DFT results

[PBE+D3(BJ)] In2GaSe3 (Cm), sheet, 2 layers: calculated Eg^dir = 1.197 eV
[PET-MAD-S 1.6+D3(BJ) (machine-learned potential)] rock-salt sodium bromide (#225): volume = 25.5 Å³ per atom; vs lab value: volume 26.64 Å³/atom (diffraction)
[DFT-r2SCAN] Ga2Al4PAs5 (#156), As_Ga⁰ (site 1 of 2), 36-atom supercell, referenced to the pure elements (remark: doubtful: it includes the strain energy of another functional's geometry): E_f = 2.41 eV
[revPBE] ScAlAs2 (R-3m), Sn substituting for Al, 1 in 7: DOS near EF (about ±0.4 eV) = 0.276 states/eV per atom
[DFT (LDA)] LiIr3 (#44), Pd_Ir (next to 8 Ir and 4 Li), doped with 16.7% palladium: DOS near EF (about ±0.4 eV) = 0.695 states/eV per atom
[SevenNet-0 (machine-learned potential)] KLaTiO4 (#129): formation enthalpy = -3.04 eV per atom
[DFT (LDA)] ordered NbTe1.5S0.5, 2D slab: E_vac − EF = 5.41 eV
[DFT (LDA)] ordered Ge0.25Si0.75O2 (#12), F_O (site 1 of 3), 1 of 24 replaced (remark: doubtful: it includes the strain energy of another functional's geometry): substitution energy E_sub = 2.96 eV
[DFT-PBE] PbCdSeTe (R3m), P substituting for Te, under +3% of biaxial strain in the (0001) plane (on the ordered crystal's own axes), 1 in 7 (remark: doubtful: it includes the strain energy of another functional's geometry): substitution energy E_sub = 1.27 eV
[rev-vdW-DF2] CdH2O2 (#164), 2D slab, 1L nanosheet: conduction-band effective mass = 0.44 m_0
[SevenNet-0+D3(BJ) (machine-learned potential)] indium(III) sulfide (#8): volume = 25.4 Å³ per atom; vs lab value: In2S3 (R-3c): volume 21.83 Å³/atom (diffraction)
[PET-OMAD-S (machine-learned potential)] Ga6P3Sb2As (C2): polycrystalline longitudinal sound velocity = 4.778 km/s, transverse acoustic velocity vT in polycrystalline form = 2.728 km/s, elastic-constant Debye temperature TD = 316.9 K
[DFT-PBE] PbSnSTe (#160), (11-20) surface plane, 6.6 Å thick layer: ionization potential (IP) = 4.44 eV
[DFT-PBEsol] La2PtAuAl6 (#8), (010) surface plane, 6.5 Å thick layer: mean NN distance = 2.636 Å, distance between the top and bottom atomic planes of the slab = 4.552 Å, minimum distance between any two atoms = 2.408 Å
[DFT-PBE] PbSi2Ge3 (P3m1), (11-20) surface, 8.3 Å film (remark: doubtful: the gap is so narrow that the bands may be crossed or inverted): calculated Eg^dir = 0.155 eV
[r2SCAN+rVV10] ordered In0.5Al0.5Sb (#160), Sb_Al⁰, 28-atom supercell, referenced to the pure elements (remark: doubtful: it includes the strain energy of another functional's geometry): E_f = 1.64 eV
[DFT-PBEsol] Zn2PI (R3m), Ge substituting for P, 1 in 7: a-axis length = 4.037 Å, lattice constant c = 21.60 Å, average distance from the dopant site to its 4 nearest neighbors = 2.403 Å, change in cell volume per atom = 1.274 %
[revPBE] Re3Ni, (0001) surface slab, ~9 Å thick: DOS near EF (about ±0.2 eV) = 0.621 states/eV per atom
[DFT-PBE] ordered W0.5Mo0.5C (#164), (10-10) surface plane, 7.6 Å thick layer: E_vac − EF = 4.66 eV
[SevenNet-0 (machine-learned potential)] rutile-type rhodium dioxide, Vac_Rh⁰, 24-site supercell, μ_O at the O-rich limit: E_f = 2.36 eV
[DFT-PBEsol] ordered CdS0.5Se0.5 (#156), S_Se⁰ (site 2 of 2), 32-atom supercell, referenced to the pure elements: E_f = -0.14 eV
[MACE-MPA-0+D3(BJ) (machine-learned potential)] GeCrTe3 (#148), 2D slab, 2L: cleaving energy = 0.49 J m⁻²
[DFT-r2SCAN] Nb2VSn (Ama2), (010) surface, 3.7 Å film: surface energy γ = 2.09 J m⁻²
[AM05] LaOH (#129), N_O, 1 of 8 replaced (remark: doubtful): total spin moment ms of the cell = 0.984 Bohr magnetons
[PBE+D3(BJ)] InGa3Sb2As2 (Amm2): frequency of the highest optical mode at Γ in the computed cell = 228.6 cm⁻¹
[DFT-PBEsol] CsSnI2Br perovskite (P4/mmm): volume = 43.9 Å³ per atom
[LAK] TaNbO5 (#6), Vac_Nb⁰, 28-atom supercell, referenced to the pure elements (remark: doubtful: it includes the strain energy of another functional's geometry): E_f = 16.03 eV
[MACE-MPA-0 (machine-learned potential)] FeNi2LiAl2 (#6): formation enthalpy = -0.33 eV per atom
[HSE03] MoSnSi (P3212), (0001) surface, 11.7 Å film: E_vac − EF = 4.26 eV
[DFT-PBE] ordered Hf0.5Ti0.5GeSi (#5), (100) surface plane, 8.8 Å thick layer: E_vac − EF = 4.07 eV
[DFT-PBEsol] ZrCrCN (#156), (11-20) surface plane, 7.6 Å thick layer: magnetic moment = 0.11 Bohr magnetons per atom
[DFT-r2SCAN] K2Sb2Al2O7 (#164), Pb_Sb, 1 of 4 replaced: total spin moment ms of the cell = 1 Bohr magnetons, maximum local spin moment = 0.166 Bohr magnetons